DFT results

PET-MAD-S 1.6 (machine-learned potential) predicts that InGaAl2Sb4 (Cm) has an incompressibility of 48 GPa.
DFT (r2SCAN) predicts that trigonal MgCd2SeTe2 (P3m1, no. 156) has an incompressibility of 43 GPa.
PET-OMat-S (machine-learned potential) gives NaLiTaO2 (Cm) an incompressibility of 80 GPa.
optB86b-vdW predicts that cubic ZrGe (Fm-3m, no. 225) has an incompressibility of 115 GPa.
In experiments on W (Im-3m), the bulk modulus is 314.5 GPa (polycrystal, adiabatic). GFN1-xTB (tight binding) predicts that body-centered cubic W has an incompressibility of 283 GPa.
PET-OMat-S (machine-learned potential) predicts that tetragonal RuNiCuAl3 (P4mm, no. 99) has an incompressibility of 152 GPa.
In experiments on Au (Fm-3m), the bulk modulus is 166 GPa (298 K). RPBE gives fcc Au an incompressibility of 122 GPa.
optB88-vdW predicts that trigonal ZnHgS2 (P3m1, no. 156) has an incompressibility of 61 GPa.
SevenNet-0 (machine-learned potential) predicts that orthorhombic HfZr3N4 (Cmmm, no. 65) has an incompressibility of 267 GPa.
PET-OMat-S (machine-learned potential) predicts that hexagonal TiCo6Ge3Si3 (P-6m2, no. 187) has an incompressibility of 185 GPa.
SevenNet-l3i5 (machine-learned potential) gives cubic TiWMoAl (F-43m, no. 216) an incompressibility of 188 GPa.
DFT (PBEsol) gives NbMo3N4 (P-6m2) an incompressibility of 369 GPa.
Experimentally, AgInS2 (I-42d) has a bulk modulus of 54.1 GPa (chalcopyrite). r²SCAN+D3(BJ) predicts that chalcopyrite AgInS2 has an incompressibility of 62 GPa.
DFT (PBEsol) gives trigonal Sn3S2Se (P-3m1, no. 164) (fixed Pb3S2Se cell) an incompressibility of 42 GPa.
DFT (PBEsol) predicts that orthorhombic NaLi2F3 (Immm, no. 71) has an incompressibility of 60 GPa.
GFN1-xTB (tight binding) predicts that trigonal GaAl2As3 (P3m1, no. 156) has an incompressibility of 63 GPa.
DFT-LDA gives RuNb3O8 (Immm) an incompressibility of 269 GPa.
MACE-MPA-0 (machine-learned potential) gives antiperovskite Sc3BIn an incompressibility of 69 GPa.
rigid-ion Morse (force field) predicts that tetragonal BaSrZrSnO6 (P4/nmm, no. 129) has an incompressibility of 166 GPa.
MACE-MPA-0 (machine-learned potential) gives tetragonal CaTi2Pb2 (P4/nmm, no. 129) (remark: doubtful: it relaxed to a cell whose proportions differ from the given one's by over 8%) an incompressibility of 49 GPa.
r²SCAN+rVV10 predicts that trigonal Ga5AlN6 (P3m1, no. 156) has an incompressibility of 203 GPa.
rigid-ion Morse (force field) predicts that orthorhombic Mg3NiSi2O8 (Pmc21, no. 26) has an incompressibility of 126 GPa.
When BeTe (F-43m) is measured, the bulk modulus is 66.8 GPa (zinc blende (B3), powder, 300 K). DFT (PBEsol) gives zinc blende BeTe an incompressibility of 60 GPa.
SevenNet-l3i5 (machine-learned potential) gives rhombohedral PtAgCu2 (R3m, no. 160) an incompressibility of 177 GPa.